{"compound": "RhAg2F8", "space_group": "C2/m", "system": "(100) surface, 4.8 Å film", "method": "PBEsol+DMFT", "maximum long-time d-shell magnetic moment in the paramagnetic phase [μB]": 0.890, "largest instantaneous d-shell moment m_inst [μB]": 1.401}
{"compound": "(010)-oriented WHg₂TlF₆ surface", "space_group": "#71", "system": "7.8 Å film", "method": "hybrid DFT (HSE06)", "DOS within ~0.2 eV of EF [states/eV per atom]": 0.557}
{"compound": "(110)-oriented Fe₃Co₂Ni₃ surface", "space_group": "#99", "system": "5.2 Å film", "method": "GAM", "remark": "doubtful: it includes the strain energy of another functional's geometry", "γ_surf [J/m^2]": 2.3}
{"compound": "ZrTa₇Co₂Ni₂", "space_group": "#35", "method": "MACE-MPA-0 (machine-learned potential)", "isotropic shear modulus μ (Hill approximation) [GPa]": 61.49, "Young's modulus (Voigt–Reuss–Hill average) [GPa]": 169.0, "maximum zone-centre phonon frequency ω_max of the modelled cell [cm^-1]": 250.7, "mixing energy relative to Ta₄CoNi and Zr₄CoNi in the Cmme structure [meV/atom]": 17.47, "Poisson's ratio (Voigt–Reuss–Hill average)": 0.375, "longitudinal wave speed cL in a polycrystal [km/s]": 4.718}
{"compound": "RhAg3Zn4", "space_group": "P4/mmm", "system": "(110) surface, 4.3 Å film", "method": "r2SCAN+D3(BJ)-ATM", "remark": "doubtful", "DOS within ~0.2 eV of EF [states/eV per atom]": 0.313}
{"compound": "Ga₅Al₃N₇P", "space_group": "#8", "system": "substitutional In on the Al site (site 2 of 3), 1 in 6", "method": "DFT (r2SCAN)", "unit-cell parameter a [Å]": 12.10, "b-axis lattice constant [Å]": 3.262, "lattice parameter c [Å]": 11.28, "average bond length at the dopant site (4 nearest neighbors) [Å]": 2.154, "change in cell volume per atom [%]": 2.427}
{"compound": "Mg₂In₉Sn", "space_group": "#123", "system": "substitutional Ca on the Mg site, 1 in 4", "method": "DFT-PBEsol", "DOS within ~0.4 eV of EF [states/eV per atom]": 0.449}
{"compound": "PtTe", "space_group": "#166", "system": "substitutional P on the Te site, 1 in 26", "method": "HISS", "DOS within ~0.4 eV of EF [states/eV per atom]": 0.346}
{"compound": "Ba₃MoO₆", "space_group": "#12", "system": "substitutional Lu on the Ba site (6-fold site), 1 in 12", "method": "DFT (r2SCAN)", "ΔE_sub [eV]": -2.6}
{"compound": "Ag8Cu", "space_group": "P-1", "method": "DFT-PBEsol", "remark": "without LO-TO splitting", "top zone-centre optical mode [cm^-1]": 179}
{"compound": "(100)-oriented ordered GaAs₀.₈Sb₀.₂ surface", "space_group": "#119", "system": "4.1 Å film", "method": "r2SCAN+D3(BJ)", "remark": "doubtful: it includes the strain energy of another functional's geometry", "γ_surf [J/m^2]": 0.7}
{"compound": "GdBiO₃", "space_group": "#8", "system": "neutral O vacancy (site 2 of 4), 30-atom cell", "method": "DFT (r2SCAN)", "computed widest DOS gap near the Fermi level EF [eV]": 1.781, "computed energy gap between occupied and unoccupied states [eV]": 1.193, "measured": "undoped GdBiO3 (fluorite-type cubic, Fm-3m): band gap = 2.25 eV (powder, UV-Vis diffuse reflectance)"}